Simulation summary

Formula & Symmetry & System & Method & Result & expt. \\
\hline
strontium magnesium palladium silicide (SrMgPd$_2$Si$_2$) & #164 & - & LAK & N(E) within ~0.4 eV of E$_F$ 0.374 states/eV per atom & - \\
zirconium titanium telluride (ZrTiTe$_4$) & #12 & - & OFR2 & N(E) within ~0.4 eV of E$_F$ 0.425 states/eV per atom & - \\
tantalum telluride (Ta$_3$Te) & #223 & - & SCAN & N(E) within ~0.4 eV of E$_F$ 0.477 states/eV per atom & - \\
1T-PdSe$_2$ & #164 & - & HSEsol & N(E) within ~0.4 eV of E$_F$ 0.293 states/eV per atom & - \\
strontium platinum boride (SrPt$_3$B) & #99 & - & DFT (PBEsol) & N(E) within ~0.4 eV of E$_F$ 0.357 states/eV per atom & - \\
intermetallic LaNi & #194 & - & sX-LDA & N(E) within ~0.4 eV of E$_F$ 0.895 states/eV per atom & - \\
CdMgTeSe & #123 & 1/1 SL & TM & N(E) within ~0.4 eV of E$_F$ 0.193 states/eV per atom & - \\
intermetallic Hf$_2$OsIn$_3$ & #194 & - & HISS & N(E) within ~0.4 eV of E$_F$ 0.484 states/eV per atom & - \\
Sc4As2BiSb & R-3m & 1 + 1 superlattice & DFT-LDA & N(E) within ~0.4 eV of E$_F$ 0.259 states/eV per atom & - \\
rocksalt InSb & - & - & vdW-DF-cx & N(E) within ~0.4 eV of E$_F$ 0.607 states/eV per atom & - \\
strontium nickel copper silicide (SrNiCuSi) & #186 & - & AM05 & N(E) within ~0.4 eV of E$_F$ 0.468 states/eV per atom & - \\
intermetallic Co$_6$AlGa & #123 & 1/1 SL & DFT (PBEsol) & N(E) within ~0.4 eV of E$_F$ 1.303 states/eV per atom; spin polarisation of the electronic states near the Fermi level -60.68 %; largest single-site spin moment (m$_{max}$) 1.607 Bohr magnetons & - \\
MgCoPtSi2 & Amm2 & 2 + 2 superlattice & HSE06 hybrid DFT & N(E) within ~0.4 eV of E$_F$ 0.262 states/eV per atom & - \\
HfInN2 & P4/nmm & 2 + 2 superlattice & r2SCAN meta-GGA & N(E) within ~0.4 eV of E$_F$ 0.164 states/eV per atom & - \\
intermetallic Pd$_2$AgAl & #123 & - & DFT (PBEsol) & N(E) within ~0.4 eV of E$_F$ 0.290 states/eV per atom & - \\
Nb6TlIn & P-4m2 & 2 + 2 superlattice & r2SCAN meta-GGA & N(E) within ~0.4 eV of E$_F$ 1.223 states/eV per atom & - \\
SnGa$_2$Al$_2$Ca$_2$Ge & #65 & 1/1 SL & DFT (PBEsol) & N(E) within ~0.4 eV of E$_F$ 0.425 states/eV per atom & - \\
intermetallic MnCu$_4$ZnGa$_2$ & #123 & - & EV93 & N(E) within ~0.4 eV of E$_F$ 0.348 states/eV per atom; spin polarisation of the electronic states near the Fermi level -13.35 %; largest single-site spin moment (m$_{max}$) 3.331 Bohr magnetons & - \\
niobium vanadium carbide (NbVC$_2$) & #59 & 4/4 SL & HISS & N(E) within ~0.4 eV of E$_F$ 0.358 states/eV per atom & - \\
intermetallic PtCu$_3$ & #166 & - & DFT-LDA & N(E) within ~0.4 eV of E$_F$ 0.346 states/eV per atom & - \\
barium magnesium zinc nitride (Ba$_2$MgZnN) & #123 & - & DFT (PBEsol) & N(E) within ~0.4 eV of E$_F$ 0.643 states/eV per atom & - \\
holmium titanium germanide (HoTiGe) & #129 & - & PBEsol+U & N(E) within ~0.4 eV of E$_F$ 1.829 states/eV per atom; spin polarisation of the electronic states near the Fermi level -43.46 %; largest single-site spin moment (m$_{max}$) 3.401 Bohr magnetons & ordered moment = 10 μB (for Ho, 2 K, neutron powder diffraction) \\
strontium copper silicide (SrCuSi$_2$) & #63 & - & DFT-LDA & N(E) within ~0.4 eV of E$_F$ 0.351 states/eV per atom & - \\
CrWB8 & P2/m & 1 + 1 superlattice & MN12-SX & N(E) within ~0.4 eV of E$_F$ 0.083 states/eV per atom & - \\